{"formula": "ordered Ga0.5Al0.5As", "sg": "P3m1, no. 156", "case": "(11-20)-oriented surface, 4.0 Å thick film", "xc": "GGA-PBEsol", "γ_surf [J m⁻²]": 0.59}
{"formula": "wurtzite BP", "sg": "P63mc, no. 186", "xc": "PBE+D3(BJ)", "computed largest energy gap near the Fermi level [eV]": 1.072, "computed electronic gap between occupied and empty levels [eV]": 1.072, "experiment": "BP (zinc blende, F-43m): band gap = 1.97 eV (single crystal, 298 K, indirect, electroluminescence)"}
{"formula": "ordered Si0.5Ge0.5O2", "sg": "C2221, no. 20", "xc": "HSE06", "remark": "doubtful: it includes the strain energy of another functional's geometry", "energy of mixing ΔE_mix (reference states: SiO2 and GeO2, both in space group P43212) [meV per atom]": 15.15}
{"formula": "β-Ag2Te", "case": "(010)-oriented surface, 4.4 Å thick film", "xc": "revPBE", "computed band gap [eV]": 0.45, "experiment": "bulk Ag2Te (P21/c): band gap = 0.06 eV (bulk)"}
{"formula": "TaW3Se8", "sg": "Pmm2, no. 25", "case": "neutral Vac_Se center (site 4 of 4), supercell of 24 atoms", "xc": "PBE+D3(BJ)", "remark": "doubtful", "near-Fermi-level density of states (DOS, window half-width ≈ 0.4 eV) [states/eV per atom]": 0.310}
{"formula": "Ge5Si", "sg": "R3", "case": "In substituting for Si (site 2 of 2), 1 in 4", "xc": "r²SCAN", "remark": "doubtful: it includes the strain energy of another functional's geometry", "ΔE_sub [eV]": 0.48}
{"formula": "Rh", "sg": "Fm-3m, no. 225", "case": "neutral O_i center, supercell of 27 atoms", "xc": "GGA-PBEsol", "near-Fermi-level density of states (DOS, window half-width ≈ 0.4 eV) [states/eV per atom]": 1.298}
{"formula": "Ti3Ag", "sg": "P63/mmc, no. 194", "xc": "GGA-PBEsol", "volume [Å³/atom]": 16.5, "experiment": "Ti3Ag (P4/mmm): volume = 17.31 Å³/atom (diffraction)"}